Computed values

We ran GGA-PBEsol on rhombohedral KRhO<sub>2</sub> (R3m) (remark: without LO-TO splitting) and found that its highest phonon wavenumber at q = 0 (without LO–TO splitting) is 514 cm^-1.

We ran GGA-PBEsol on trigonal CaAu<sub>2</sub>AgZn<sub>2</sub> (P-3m1) and found that its ρλ product along [001] is 19.15 10⁻¹⁶ Ω m².

We ran HSE06 on LiAuO2 (Cmcm) and found that its calculated minimum direct band gap is 3.359 eV.

When rhombohedral Hf<sub>2</sub>GaC (R-3m) (-1.5% uniaxial strain along [11-20]) is calculated with HISS, the calculated energy gap is 0.00 eV.

We ran r²SCAN on ZnNbF6 (P312) and found that its unit-cell parameter a is 4.958 Å, its c is 4.796 Å, its D<sub>calc</sub> is 4.428 g/cm3, its average nearest-neighbor distance is 1.990 Å, its min. Nb–1NN distance is 1.985 Å and its longest Nb–X distance (X = first-shell neighbor) is 1.985 Å.

When monoclinic HgSbP (Cm) (-0.8% uniaxial strain along [010]) is calculated with rVV10 (remark: without LO-TO splitting), the highest phonon wavenumber at q = 0 (without LO–TO splitting) is 328 cm^-1.

We ran HSE06 on Rb3BiSe4 (I-43m) and found that its calculated minimum direct band gap is 1.814 eV.

When cubic MgNi<sub>3</sub>S<sub>4</sub> (P-43m) is calculated with GGA-PBEsol, the density of electronic states g(E) within roughly 0.2 eV on either side of the Fermi level is 0.810 states/eV per atom, the isotropic shear modulus μ (Hill approximation) is 25.28 GPa, the isotropic Young's modulus in the Voigt–Reuss–Hill (VRH) scheme is 65.68 GPa, the C<sub>11</sub> is 99.03 GPa, the C<sub>12</sub> is 32.22 GPa and the C<sub>44</sub> is 20.96 GPa.

We ran r²SCAN on monoclinic cobalt monosilicide (CoSi) (C2/m) and found that its speed of sound (shear waves, polycrystal) is 2.855 km/s and its Debye temperature from elastic constants is 420.5 K. When CoSi (P213) is measured, the Debye temperature is 625 K (single crystal, from elastic constants, from measured low-temperature elastic constants).

When VCr3B2 (Fmm2) is calculated with r²SCAN, the mean V–neighbor distance (15 nearest neighbors) is 2.539 Å.

When orthorhombic LiTlCl<sub>2</sub> (Cmcm) (+3% biaxial strain in the (010) plane, other dimensions held) is calculated with r²SCAN, the calculated energy gap is 3.86 eV.

We ran revTPSS on tetragonal ScZr<sub>3</sub>Ga<sub>2</sub> (P-4m2) (remark: doubtful: it includes the strain energy of another functional's geometry) and found that its E<sub>f</sub> is -0.43 eV atom⁻¹.

When tetragonal Ca<sub>2</sub>Ag<sub>2</sub>SeTeF<sub>2</sub> (P4mm) is calculated with LDA, the electron effective mass m* is 0.19 m_e.

When C54 RuAl<sub>2</sub> (+1.5% uniaxial strain along [010], other dimensions held) is calculated with mBEEF, the calculated energy gap is 0.17 eV. When unstrained RuAl2 (Fddd) is measured, the band gap is 0.3 eV (polycrystal, 95% dense, Arrhenius fit of resistivity above 500 K).

When tetragonal Sr<sub>2</sub>RuAgN (P4/mmm) is calculated with HSE06 (remark: without LO-TO splitting), the highest phonon wavenumber at q = 0 (without LO–TO splitting) is 702 cm^-1.

We ran GW (G0W0@r2SCAN) on Ba3SrZn2As2Sb2 (Pm) and found that its calculated energy gap is 1.06 eV.

We ran rVV10 on orthorhombic bromine pentafluoride (BrF<sub>5</sub>) (Cmc2<sub>1</sub>) (at 3 GPa) and found that its mean atomic volume is 13.2 Å^3/atom.

We ran GGA-PBEsol on palmierite-type Ba<sub>3</sub>Nb<sub>2</sub>O<sub>8</sub> (-1% biaxial strain in the (10-10) plane) and found that its calculated energy gap is 4.56 eV.

We ran GGA-PBEsol on orthorhombic CoBiS (Pmn2<sub>1</sub>) and found that its density of electronic states g(E) within roughly 0.2 eV on either side of the Fermi level is 0.468 states/eV per atom, its isotropic shear modulus μ (Hill approximation) is 63.49 GPa, its isotropic Young's modulus in the Voigt–Reuss–Hill (VRH) scheme is 161.4 GPa, its Voigt-Reuss-Hill Poisson ratio ν<sub>VRH</sub> is 0.271, its aggregate compressional wave velocity V<sub>P</sub> is 4.632 km/s and its speed of sound (shear waves, polycrystal) is 2.595 km/s.

When orthorhombic VPt<sub>5</sub> (Cmmm) is calculated with SevenNet-0 (machine-learned potential), the frequency of the lowest Γ-point optical mode (negative values denote imaginary frequencies) is 58.17 cm^-1.

When rhombohedral Sr<sub>2</sub>GeI<sub>6</sub> (R-3m) is calculated with HSE06+D3(BJ), the calculated minimum direct band gap is 2.773 eV, the directional harmonic mean hole mass ⟨1/m<sub>h</sub>*⟩⁻¹ is 1.336 m_e, the isotropic shear modulus μ (Hill approximation) is 8.63 GPa, the isotropic Young's modulus in the Voigt–Reuss–Hill (VRH) scheme is 22.02 GPa, the C<sub>11</sub> is 31.82 GPa and the C<sub>12</sub> is 9.59 GPa.

We ran HSE06 on orthorhombic TaNbGe (Fmmm) (+2% uniaxial strain along [001]) and found that its frequency of the lowest Γ-point optical mode (negative values denote imaginary frequencies) is 44.54 cm^-1.

When tetragonal BaO2 (I4/mmm) (-3% uniaxial strain along [100]) is calculated with GAM, the energy relative to the unstrained structure is 5.336 meV per atom and the σ<sub>uniaxial</sub> (tensile > 0) is -3.093 GPa.

We ran r²SCAN on CdLu2SiO6 (R-3) and found that its ε<sub>s</sub> is 14.6.